| Compound | Space group | Case | Functional | Remark | Volume [Å³ per atom] | measured |
|---|---|---|---|---|---|---|
| tetragonal BaFCl | P4/nmm, tetragonal | - | PET-OMat-S+D3(BJ) (machine-learned potential) | - | 24 | volume 23.25 Å³/atom (diffraction) |
| h-MgO | P6_3/mmc, hexagonal | - | PBE | - | 11 | MgO (Fm-3m): volume 9.34 Å³/atom (296 K, diffraction) |
| trigonal LuTiSeO6 | P312, trigonal | - | PBEsol | - | 12 | - |
| monoclinic cadmium phosphide (CdP2) | P2_1/c, monoclinic | - | SevenNet-0+D3(BJ) (machine-learned potential) | - | 23 | CdP2 (Pna21): volume 23.07 Å³/atom (diffraction) |
| tetragonal ordered ZnS0.5Se0.5 | P-4m2, tetragonal | - | PBEsol | - | 21 | - |
| monoclinic Y3In2Al2GaN8 | Cm, monoclinic | -1.2% uniaxial deformation along [100] | PET-OMAD-S (machine-learned potential) | - | 12 | - |
| trigonal HgZnSSe | P3m1, trigonal | - | Stillinger-Weber (force field) | - | 24 | - |
| willemite-II Si3N4 | I-43d, cubic | under biaxial strain of -1.2% in the (111) plane | PET-OMAD-S (machine-learned potential) | - | 9 | unstrained Si3N4 (P63/m): volume 10.39 Å³/atom (200 K, diffraction) |
| rhombohedral ordered Sn0.25Si0.25Ge0.5 | R3m, rhombohedral | - | PBEsol | - | 25 | - |
| rhombohedral yttrium scandium nitride (Y2Sc3N5) | R-3m, rhombohedral | under biaxial strain of +1% in the (0001) plane | PET-OMat-S+D3(BJ) (machine-learned potential) | - | 13 | - |
| PdPt3Ge4 | Pm | - | PBEsol | - | 16 | - |
| monoclinic In5GaSb3As3 | Cm, monoclinic | - | PBEsol | - | 30 | - |
| tetragonal Ruddlesden-Popper Sr3Hf2O7 | I4/mmm | -2.4% uniaxial strain along [110] | PBE | - | 15 | - |
| BaCo2As4 | Fddd | - | PBE | - | 21 | - |
| tetragonal BaMgHfZrO6 | I-4, tetragonal | - | MACE-MPA-0 (machine-learned potential) | - | 14 | - |
| NiSnNb2O8 | C2/m | -1% biaxial strain in the (001) plane | PBE | - | 14 | - |
| monoclinic ordered HgS0.5Se0.5 | Cm, monoclinic | - | PET-OMAD-S (machine-learned potential) | - | 27 | - |
| monoclinic cobalt nickel silicide (Co3Ni2Si10) | C2/m, monoclinic | +1% uniaxial deformation along [010] | PBE | - | 13 | - |
| trigonal indium copper gallium oxide (InCu2GaO4) | P-3m1, trigonal | - | MACE-MPA-0 (machine-learned potential) | - | 13 | - |
| hexagonal scandium vanadium gallium germanide (ScV6GaGe5) | P-6m2, hexagonal | - | PBE | - | 15 | - |
| TaO2Br | P4/mmm | - | SevenNet-l3i5 (machine-learned potential) | - | 20 | - |
| hexagonal lutetium gallium scandium oxide (Lu2GaScO6) | P-6m2, hexagonal | - | LDA | - | 12 | - |
| rhombohedral Si2C3 | R-3m, rhombohedral | - | rVV10 | - | 10 | - |
| orthorhombic scandium niobium oxide (ScNbO4) | Cmmm, orthorhombic | - | MACE-MPA-0 (machine-learned potential) | - | 12 | - |
| trigonal indium aluminum antimonide (In2AlSb3) | P3m1, trigonal | -1% uniaxial deformation along [11-20] | PBE | - | 35 | - |
| monoclinic Ru2SnSeS2 | Pc, monoclinic | under biaxial strain of +1% in the (010) plane | PBE | - | 18 | - |
| body-centered cubic Ti | - | - | r2SCAN | - | 17 | volume 17.68 Å³/atom (298 K, diffraction) |
| hexagonal AlBNAs | P-6m2, hexagonal | - | PET-MAD-S 1.6+D3(BJ) (machine-learned potential) | - | 16 | - |
| hexagonal lithium gallium oxide (LiGaO2) | P6_3/mmc, hexagonal | - | LDA | - | 11 | LiGaO2 (Pna21): volume 10.75 Å³/atom (diffraction) |
| rhombohedral In4GaP3Sb2 | R3m, rhombohedral | - | PBEsol | - | 28 | - |
| orthorhombic LiHS | Pmc2_1, orthorhombic | -3% uniaxial deformation along [010] | PBE+D3(BJ) | - | 15 | unstrained LiHS (Pmc21): volume 15.81 Å³/atom (diffraction) |
| tetragonal cadmium tin oxide (CdSnO2) | P4mm, tetragonal | - | PBE+D3(BJ) | doubtful | 17 | - |